Computed values

Formula	Symmetry	System	Functional	Remark	Result	experiment
IrSi2	C2/m	-	GGA-PBEsol	-	average volume per atom 15 Å³ per atom	-
yavapaiite-type GeO8P2Sr	#12	-2.4% biaxial strain in the (001) plane	GLLB-SC	-	calculated minimum direct band gap 7.830 eV	-
Mo2S3Te3Zr	#156	-	SG4	doubtful: it includes the strain energy of another functional's geometry	formation energy -0.6 eV/atom	-
Zr2S	P63/mmc	-	LDA	-	formation energy -1.3 eV/atom	-
Co4Ni3Pd2Pt	#99	-	HSE	doubtful: the run may have ended in a false, metastable or unconverged electronic or spin state	DOS within ~0.2 eV of E_F 0.466 states/eV per atom; degree of spin polarisation around E_F -51.73 %; maximum atom-resolved spin moment 2.245 Bohr magnetons	-
CI4	#121	-	rev-vdW-DF2	-	average volume per atom 36 Å³ per atom	-
hexagonal-diamond Ge	#194	+1.5% biaxial strain in the (11-20) plane	HSE12s	-	calculated minimum direct band gap 0.392 eV	-
FO3ScSr2	#129	-	HSE	-	calculated minimum direct band gap 5.495 eV	-
C4Cr4Mo2NbZr	#107	at 5 GPa	GGA-PBEsol	-	DOS within ~0.4 eV of E_F 0.609 states/eV per atom	-
Co3V	#194	+3% biaxial strain in the (0001) plane	PET-OMat-S (machine-learned potential)	-	average volume per atom 11 Å³ per atom	unstrained Co3V (P6/mmm): volume 11.21 Å³/atom (diffraction)
Ti4Ru2NiAl9	P4mm	-	PET-OMat-S (machine-learned potential)	-	bulk elastic modulus 127 GPa	-
Pb2Se3	#167	+1% biaxial strain in the (0001) plane	r²SCAN+rVV10	-	DOS within ~0.2 eV of E_F 0.807 states/eV per atom; strain energy 0.768 meV per atom; mean in-plane stress (negative in compression) 0.441 GPa	-
Mg2Cd4Se4TeS	Cm	-	HSE	-	calculated E_g 2.0 eV	-
Hf4O11Sr4	#38	-	HSE	-	photon energy at which the absorption coefficient reaches 10 μm⁻¹ 2.079 eV; optical reflectivity at a wavelength of 589 nm 19.23 %; n at 589 nm 2.433; 589 nm extinction coefficient 0.513; n at 193 nm 2.565; 193 nm extinction coefficient 0.651	-
ordered W1.5Mo1.5Ni	#99	-	r²SCAN	-	second-order elastic constant C33 313.9 GPa; second-order elastic constant C44 148.0 GPa; ν_H 0.368	-
CuLa2Pd2	#12	on the lattice of La2Au2Cu	r²SCAN+SOC	-	calculated E_g 0.0 eV	-